DFT results

Sc<sub>3</sub>Tl (space group Pm-3m, #221); PBE; formation enthalpy -0.18 eV per atom
SrCaHfZrO6 (space group F-43m), at 6 GPa; r2SCAN+rVV10; conduction-band effective mass 0.50 mₑ
ordered Ga<sub>0.75</sub>Al<sub>0.25</sub>As (space group Cm, #8), (010) plane strained biaxially by -3%; PW91; computed minimum vertical band gap 0.563 eV; vs experiment: Ga0.75Al0.25As (alloy, F-43m): band gap 1.81 eV (film, 300 K, direct, reflectivity)
MgSnN<sub>2</sub> (space group P-6m2, #187); PBE (remark: doubtful); density of states within about 0.2 eV of the Fermi energy 0.048 states/eV per atom
CsCl-type CsBr; PET-MAD-S 1.6 (machine-learned potential); volume 40.4 Å3/atom
CaCdAsBr (space group Pmm2, #25), under 1 GPa; AM05; volume 33.2 Å3/atom
NiFe (space group R-3m, #166); MEAM (force field); volume 11.5 Å3/atom; vs experiment: NiFe (P4/mmm): volume 11.49 Å³/atom (diffraction)
alpha-Ti, uniaxially strained by +1.5% along [0001]; GFN1-xTB (tight binding); volume 18.4 Å3/atom; vs experiment: unstrained Ti (P63/mmc): volume 17.66 Å³/atom (diffraction)
HfMoCP (space group P3m1); LDA; formation enthalpy -0.56 eV per atom
MoReSn<sub>2</sub>S<sub>8</sub> (space group Pmm2, #25), uniaxially strained by +0.5% along [001]; rev-vdW-DF2; d<sub>max</sub> from Re to its first coordination shell 2.412 Å; mean transverse strain ε<sub>trans</sub> -0.110 %
TiN, uniaxially strained by +0.5% along [111]; PBE; density of states within about 0.2 eV of the Fermi energy 0.427 states/eV per atom; ⟨v<sub>F</sub>⟩ 6.970 10⁵ m/s; energy relative to the unstrained structure 0.274 meV/atom; axial stress under uniaxial loading (tensile positive) 1.976 GPa
Ag<sub>5</sub>Al<sub>3</sub>Sb<sub>4</sub> (space group Pmm2, #25); PET-MAD-S 1.6 (machine-learned potential); volume 21.1 Å3/atom